DFT results

Calculations on SrCa$_3$Ge$_2$ in Pmc2$_1$ with r2SCAN+D3(BJ)-ATM yield an E$_f$ of -0.7 eV atom⁻¹.
With SG4, we obtain for a neutral missing O atom (site 2 of 2) in CaAgAsO$_4$ in Cmcm (periodic cell with 28 atoms) a calculated largest gap near E$_F$ of 1.826 eV and a calculated HOMO-LUMO gap of 1.826 eV.
Calculations on a neutral P-on-Ir antisite in La$_2$RuIrP$_2$O$_2$ in P$\bar{4}$m2 (32-atom supercell, elemental reference states) with HSE06 (remark: doubtful: it includes the strain energy of another functional's geometry) yield a defect formation enthalpy ΔH$_f$ of 3.5 eV.
With PBEsol, we obtain for La$_3$MnFeSb$_3$O$_{14}$ in R$\bar{3}$m a magnetic moment of 0.4 μB per atom.
With PBEsol, we obtain for a neutral Tl-on-I antisite in a sheet of AcTlI (24-atom cell) a CBM depth below vacuum of 3.7 eV.
Calculations on Zn at the In position (16-fold site) in Cu$_7$In$_6$ in R$\bar{3}$m (substituted fraction x = 1/24) with r2SCAN yield an energy of substitution of -0.2 eV.
Calculations on Y$_2$Ir$_3$AuSi$_4$ in C222 with PBEsol yield an a of 5.826 Å, a lattice parameter b of 5.839 Å and a unit cell dimension c of 9.879 Å.
With r2SCAN, we obtain for BaMg$_4$Ge$_3$ in P4/mmm an a of 4.632 Å and a unit cell dimension c of 8.734 Å. Measurements on it find a = 4.633 Å.
Calculations on the (001) surface of In2AlSb3 in Pmmn (10.5 Å film) with r2SCAN yield a D(E) averaged from about 0.2 eV below to about 0.2 eV above E$_F$ of 0.347 states/eV per atom.
With HSE06, we obtain for ZrIr2Zn in Fm-3m a D(E) averaged from about 0.4 eV below to about 0.4 eV above E$_F$ of 0.089 states/eV per atom.
With WC, we obtain for CoPtCu4 in P-3m1 a D(E) averaged from about 0.2 eV below to about 0.2 eV above E$_F$ of 0.587 states/eV per atom, a DOS spin polarization near E$_F$ of -42.92 % and a maximum spin magnetic moment on a single atom of 1.625 Bohr magnetons.
Calculations on Sr substituting for La in La3HfBi5 in P63/mcm (1 in 12) with r2SCAN yield an a of 9.865 Å, a unit cell dimension c of 6.586 Å, an average distance from the dopant site to its 9 nearest neighbors of 3.500 Å and a relative change in volume per atom of 0.315 %.
With PBEsol, we obtain for Pd at the Cu position (site 1 of 4) in NiCu$_4$Al$_2$ in R3m (6.25% Pd substitution) a D(E) averaged from about 0.4 eV below to about 0.4 eV above E$_F$ of 0.428 states/eV per atom.
With OFR2, we obtain for Nb in Fd-3m a D(E) averaged from about 0.4 eV below to about 0.4 eV above E$_F$ of 1.041 states/eV per atom.
Calculations on SnGe$_3$(100) in C2 (4.2 Å thick hydrogen-passivated film) with r2SCAN yield a CBM depth below vacuum of 3.1 eV.
With PBEsol, we obtain for Mg$_3$TaPd$_4$(110) in P4/mmm (slab thickness = 8.3 Å) a surface formation energy of 1.6 J/m².